Calculated properties

We ran HSE06 on cubic Ba<sub>2</sub>ScBiO<sub>6</sub> (Fm-3m, no. 225) and found that its theoretical smallest direct gap is 3.655 eV.

When triclinic Ru<sub>2</sub>As<sub>2</sub>TeSe (P-1, no. 2) (pressurized to 6 GPa) is calculated with HSE06, the theoretical smallest direct gap is 1.714 eV.

When rhombohedral SrPd<sub>4</sub>O<sub>8</sub> (R-3m, no. 166) is calculated with HISS+SOC (remark: doubtful), the theoretical smallest direct gap is 1.021 eV.

We ran DD-RSH-CAM on C5H5Cl3Ti (P21/m) (at 0.5 GPa) and found that its theoretical smallest direct gap is 5.544 eV.

When GaAl6Sb4As3 (R3m) is calculated with HSE06, the theoretical smallest direct gap is 1.034 eV.

We ran revPBE0 on tetragonal ZnWO<sub>4</sub> (I4<sub>1</sub>/a, no. 88) and found that its theoretical smallest direct gap is 4.594 eV.

When rhombohedral Na<sub>3</sub>Ag<sub>3</sub>As<sub>2</sub> (R-3m, no. 166) (ε_[1-100] = +2.4%, uniaxial) is calculated with PBEsol, the theoretical smallest direct gap is 0.402 eV.

When monoclinic Sn<sub>2</sub>ZnO<sub>3</sub> (P2<sub>1</sub>/m, no. 11) is calculated with HSE06, the theoretical smallest direct gap is 1.384 eV and the hole mass (harmonic mean over directions) is 0.708 m_e.

We ran HSE06 on orthorhombic Ba<sub>5</sub>SrTi<sub>4</sub>O<sub>14</sub> (Amm2, no. 38) (pressurized to 4.5 GPa) and found that its theoretical smallest direct gap is 3.448 eV.

We ran HSE06 on KGaBr6 (P1) (-3% uniaxial strain along [001], other dimensions held) and found that its theoretical smallest direct gap is 3.417 eV.

We ran HSE03 on trigonal SnGeSi<sub>4</sub> (P3m1, no. 156) and found that its theoretical smallest direct gap is 0.704 eV.

We ran PBEsol on orthorhombic In<sub>2</sub>Al<sub>2</sub>B<sub>3</sub>N<sub>7</sub> (Imm2, no. 44) and found that its theoretical smallest direct gap is 1.550 eV.

When tetragonal Na<sub>2</sub>SnBrI<sub>3</sub> (I4mm, no. 107) (pressurized to 3 GPa) is calculated with evGW0@PBEsol, the theoretical smallest direct gap is 1.070 eV.

We ran evGW0@r²SCAN on PbSnCdSe3 (Imm2) and found that its theoretical smallest direct gap is 1.185 eV.

When BaIn2O4 (P21/m) is calculated with TPSSh, the theoretical smallest direct gap is 3.342 eV. Experiment gives BaIn2O4 (monoclinic, P21/c) a band gap of 2.8 eV (powder, diffuse reflectance).

We ran SCAN on trigonal CsK<sub>2</sub>F<sub>3</sub> (P-3m1, no. 164) and found that its theoretical smallest direct gap is 6.465 eV.

We ran M06-HF on CsAlSe2 (Immm) (at 8 GPa) and found that its theoretical smallest direct gap is 8.252 eV.

We ran HSE06 on trigonal In<sub>2</sub>AlPAs<sub>2</sub> (P3m1, no. 156) (pressurized to 3 GPa) and found that its theoretical smallest direct gap is 1.444 eV and its hole mass (harmonic mean over directions) is 0.213 m_e.

We ran LC-ωPBE on Zn4AlGaO7 (P63/mmc) (-3% biaxial strain in the (0001) plane) and found that its theoretical smallest direct gap is 8.703 eV.

When orthorhombic InAlPAs (Pmm2, no. 25) is calculated with QSGW, the theoretical smallest direct gap is 2.129 eV.

When tetragonal Na<sub>3</sub>GaI<sub>4</sub> (I4/mmm, no. 139) (ε_[110] = +1.5%, uniaxial) is calculated with PBEsol, the theoretical smallest direct gap is 1.851 eV.

When monoclinic ordered HfSe<sub>2.5</sub>S<sub>0.5</sub> (Pm, no. 6) is calculated with HSEsol, the theoretical smallest direct gap is 1.268 eV.

When rhombohedral In<sub>6</sub>GaAs<sub>7</sub> (R3, no. 146) is calculated with r2SCAN, the theoretical smallest direct gap is 0.170 eV.

When monoclinic MgZn<sub>5</sub>STe<sub>3</sub>Se<sub>2</sub> (Pm, no. 6) is calculated with HSE06, the theoretical smallest direct gap is 1.967 eV.

When C4H12F4O2Se2Sn2 (P-1) is calculated with HSE06+D3, the theoretical smallest direct gap is 5.111 eV.

When trigonal YAgMo<sub>2</sub>O<sub>8</sub> (P-3m1, no. 164) is calculated with DD-r²SCANH, the theoretical smallest direct gap is 6.587 eV.

When monoclinic C<sub>3</sub>H<sub>3</sub>BrN<sub>2</sub>O<sub>3</sub> (P2<sub>1</sub>/m, no. 11) (pressurized to 6 GPa) is calculated with CAM-B3LYP, the theoretical smallest direct gap is 6.781 eV.

When rhombohedral C<sub>4</sub>Si (R3m, no. 160) (ε_[0001] = +2.4%, uniaxial) is calculated with HSE06, the theoretical smallest direct gap is 4.159 eV.

We ran HSE06+D3(BJ) on tetragonal TeO<sub>2</sub>H<sub>2</sub> (P4/mmm, no. 123) (fixed TeO<sub>2</sub>F<sub>2</sub> cell) and found that its theoretical smallest direct gap is 3.230 eV and its median energy of the optical transitions is 11.01 eV.

We ran SG4 on tetragonal AgNaAl<sub>2</sub>Te<sub>4</sub> (I-4, no. 82) and found that its theoretical smallest direct gap is 1.467 eV.

We ran HSE06+D3 on monoclinic Te<sub>2</sub>O<sub>2</sub>SeS (Pm, no. 6) and found that its theoretical smallest direct gap is 2.454 eV and its median energy of the optical transitions is 5.217 eV.

When trigonal YLuAl2O6 (P-3m1) (+2% [1-100] uniaxial strain) is calculated with HSE06, the theoretical smallest direct gap is 5.641 eV.